Calculated properties

Tl₂O₃ in Pbcn was studied in r2SCAN, where its bulk modulus equals 142 GPa. Experimentally, Tl2O3 (Ia-3) has a bulk modulus of 147 GPa (powder, equation of state).